Simulation summary

crystal  symmetry  system  experiment  theory  remark  result
Y6ScInN8  C2/m  +2.4% uniaxial strain along [001]  -  DFT (LDA)  -  distance from nitrogen to the furthest atom in its first coordination sphere 2.480 Å; mean ε_trans -0.523 %
ZrSiC2  P3m1  -  -  RPBE  -  directionally averaged hole effective mass (harmonic mean) 0.788 m_0
Sb2Te3  Pnma  -  Sb2Te3 (R-3m): density = 6.49 g/cm³  PBE+D3(BJ)  -  unit-cell parameter a 12.49 Å; unit-cell parameter b 4.217 Å; length of lattice vector c 12.02 Å; theoretical density 6.573 g/cm3; average distance from each atom to its closest neighbor 2.911 Å; shortest Te–neighbor distance in the first coordination shell 2.855 Å
ZrRu6Ge3Si3  P-6m2  on the lattice of ZrCo6Ge3Si3  -  DFT-PBE  -  calculated electronic band gap 0.00 eV
FePtNi6  Fm-3m  +1% biaxial strain in the (111) plane  -  EAM (force field)  -  energy relative to the unstrained structure 2.593 meV/atom; half-trace of the in-plane stress tensor (compression negative) 3.656 GPa
ordered CoGa0.5Al0.5  P4/mmm  +1.6% biaxial strain in the (100) plane, other dimensions held  -  DFT-PBEsol  -  calculated electronic band gap 0.00 eV
In2TeSe  R3m  -  -  PBE+D4  -  formation energy from the elements -0.36 eV per atom
PHF2  P212121  -1% biaxial strain in the (001) plane  -  r²SCAN+D3(BJ)  -  average volume per atom 12.0 Å^3/atom
Sc2Ta2Al3GaSi4  C2  -2% biaxial strain in the (001) plane  -  DFT-PBE  -  density of states within about 0.4 eV of the Fermi energy 0.649 states/eV per atom; energy relative to the unstrained structure 11.09 meV/atom; half-trace of the in-plane stress tensor (compression negative) -5.522 GPa
tetragonal WSi2  I4/mmm  -1.5% uniaxial strain along [100]  unstrained WSi2 (I4/mmm): volume = 13.48 Å³/atom (diffraction)  WC  -  average volume per atom 13.4 Å^3/atom
CaF2  Fm-3m  -  highest zone-centre phonon = 323 cm⁻¹ (fluorite, single crystal, 300 K, Raman spectroscopy)  MACE-MPA-0 (machine-learned potential)  without LO-TO splitting  highest optical phonon frequency at Γ 288 1/cm
Mn2ZnS3  Immm  +4.5% uniaxial strain along [001], other dimensions held  -  MACE-MPA-0 (machine-learned potential)  not the ground state  energy relative to the unstrained structure 11.05 meV/atom; applied uniaxial stress (σ > 0 for tension) 4.447 GPa
TiSnS4  -  free-standing 2D crystal  -  DFT (r2SCAN)  -  E_vac − E_VBM 6.62 eV
TiNb4Ru5  P4/mmm  +5.4% shear strain between [001] and [100]  -  DFT (LDA)  -  density of states within about 0.2 eV of the Fermi energy 0.957 states/eV per atom; energy relative to the unstrained structure 9.251 meV/atom; shear stress τ 3.911 GPa
Sr2HfRuO6  I4/m  -  -  DFT-PBE  -  formation energy from the elements -2.61 eV per atom
cubic Ba2BiTaO6  -  -  Ba2BiTaO6 (R-3): band gap = 3.2 eV (film, 40 nm, optical absorption)  HSE06@PBE  -  calculated electronic band gap 3.78 eV
InAl2N3  Cm  -  -  DFT-PBE  -  unit-cell parameter a 12.06 Å; unit-cell parameter b 3.254 Å; length of lattice vector c 7.745 Å; theoretical density 4.759 g/cm3; average distance from each atom to its closest neighbor 1.944 Å; β (conventional cell) 104.5 °
InGaPAs  Pmm2  +1% biaxial strain in the (100) plane, other dimensions held  -  PET-MAD-S 1.6+D3(BJ) (machine-learned potential)  without LO-TO splitting  highest optical phonon frequency at Γ 317 1/cm
CuO  P63mc  -  CuO (C2/c): shear modulus = 47 GPa (polycrystal, measured elastic data extrapolated to full density), Young's modulus = 125 GPa (polycrystal, measured elastic data extrapolated to full density)  DFT-PBEsol  -  density of states within about 0.2 eV of the Fermi energy 1.113 states/eV per atom; mean Fermi speed 2.293 10⁵ m/s; Hill shear modulus 19.74 GPa; Young's modulus (Voigt–Reuss–Hill average) 56.73 GPa; second-order elastic constant C11 156.4 GPa; second-order elastic constant C12 129.1 GPa
Zr3Sn3N8  R-3m  -  -  PET-OMat-S (machine-learned potential)  -  average volume per atom 13.8 Å^3/atom
TaNbMo3Mn  R3m  on the lattice of TaNbV3Mn  -  DFT-PBE  -  density of states within about 0.2 eV of the Fermi energy 1.268 states/eV per atom
HfZrNbN3  P-3m1  -  -  PET-OMat-S (machine-learned potential)  without LO-TO splitting  highest optical phonon frequency at Γ 525 1/cm
L12 ZrRh3  Pm-3m  -  -  SevenNet-0 (machine-learned potential)  -  formation energy from the elements -0.69 eV per atom
MoTe2  Pa-3  -  -  SevenNet-l3i5 (machine-learned potential)  doubtful: it includes the strain energy of another functional's geometry  ΔE (vs. P21/m phase) 262.5 meV/atom